Simulation summary

TiIrO4 (Cmmm) by r2SCAN → theoretical band gap 0.00 eV
GaP (gallium(III) phosphide) by PBE0 → theoretical smallest direct gap 3.078 eV [lab value: smallest direct gap = 2.8 eV (zincblende, Γ15v to Γ1c)]
Pt3Au (Pm-3m) by PBEsol → density of states within about 0.2 eV of the Fermi level 1.102 states/eV per atom
ordered Ga1.5Al0.5O3 (Cm), -2.4% uniaxial strain along [010] by PET-OMAD-S (machine-learned potential) → volume 10.2 Å³/atom
pseudocubic cadmium indium selenide, +0.5% biaxial strain in the (001) plane by mBJ (remark: doubtful) → hole mass (harmonic mean over directions) 0.569 m_e
SnGeBi2Te5 (R3m) by PBEsol (remark: doubtful: the gap is so narrow that the bands may be crossed or inverted) → theoretical smallest direct gap 0.132 eV
Pb2SbNbO6 (Amm2) by PBEsol → electron effective mass 0.58 m_e
CaMg2PBi (P3m1) by PBEsol → lowest optical phonon at the zone centre (negative if imaginary) 102.5 cm⁻¹
niobium titanium germanide Nb3Ti2Ge3 (P63/mcm) by PBE → density of states within about 0.4 eV of the Fermi level 0.879 states/eV per atom
La2S2Te (I4/mmm), at 4 GPa by GW (G₀W₀@PBE) → theoretical smallest direct gap 1.540 eV
ordered Ga0.75Al0.25As (Pm), +3% shear strain between [001] and [100] by HSE06 → theoretical band gap 1.18 eV [lab value: Ga0.75Al0.25As (alloy, F-43m): band gap = 1.81 eV (film, 300 K, direct, reflectivity)]
WMoS2Se2 (P3m1), +1% biaxial strain in the (0001) plane, other dimensions held by HSE06@PBE (remark: doubtful: the k-points may have missed a band edge, or a crossing of bands) → theoretical band gap 1.17 eV [lab value: WMoS2Se2 (alloy, P63/mmc): optical gap = 1.74 eV (nanostructure, UV-Vis absorbance)]
CoFe intermetallic (R-3m), +0.75% uniaxial strain along [0001] by MEAM (force field) → energy relative to the unstrained cell 4.040 meV/atom, uniaxial stress, positive in tension 9.557 GPa
ordered YIn0.5Ga0.5N2 (R3m) by PBEsol (remark: doubtful: the cell is unstable against strain in DFT) → elastic constant C11 146.3 GPa, elastic constant C12 292.0 GPa, elastic constant C13 95.34 GPa, elastic constant C33 335.3 GPa, elastic constant C44 58.07 GPa
niobium tungsten silicide NbWSi (P-62m), on the lattice of NbMnSi by PBE → density of states within about 0.2 eV of the Fermi level 0.383 states/eV per atom
Be2PI (P3m1) by PET-OMat-S+D3(BJ) (machine-learned potential) → shear modulus (Hill average) 20.06 GPa, Young's modulus (Hill average) 51.91 GPa, elastic constant C11 136.1 GPa, elastic constant C12 47.51 GPa, elastic constant C13 7.92 GPa, elastic constant C33 46.83 GPa
BaB6 (barium hexaboride) (Pm-3m) by PBE+D3(BJ) (remark: without LO-TO splitting) → highest zone-center phonon 1142 cm-1
potassium lead bromide K2PbBr6 (P4/mnc) by r2SCAN → density 4.134 g/cm³, mean distance to the nearest neighbour 2.888 Å, lattice constant a 7.369 Å, lattice constant c 11.31 Å, mean distance from the Pb site to its 6 nearest neighbours 2.722 Å
BiSbSe3, 2D sheet by PET-OMAD-S (machine-learned potential) → formation energy -0.30 eV/atom
ordered KSn0.5Ge0.5O2 (C2) by LDA → volume 15.8 Å³/atom
GaAlNP (Pmm2), +1% biaxial strain in the (010) plane, other dimensions held by LDA → theoretical band gap 0.00 eV
Sn4S5Se3 (P3m1), -1.5% biaxial strain in the (0001) plane by PBE+D3(BJ) → volume 23.2 Å³/atom
ordered Ga0.5Al0.5As (Pmn21) by GW (G₀W₀@PBE) → theoretical smallest direct gap 1.823 eV
lead aluminum zirconium oxide PbAl2ZrO6 (R32) by PBEsol → density 7.137 g/cm³, mean distance to the nearest neighbour 1.971 Å, lattice constant a 5.296 Å, lattice constant c 12.88 Å, mean distance from the Pb site to its 12 nearest neighbours 2.674 Å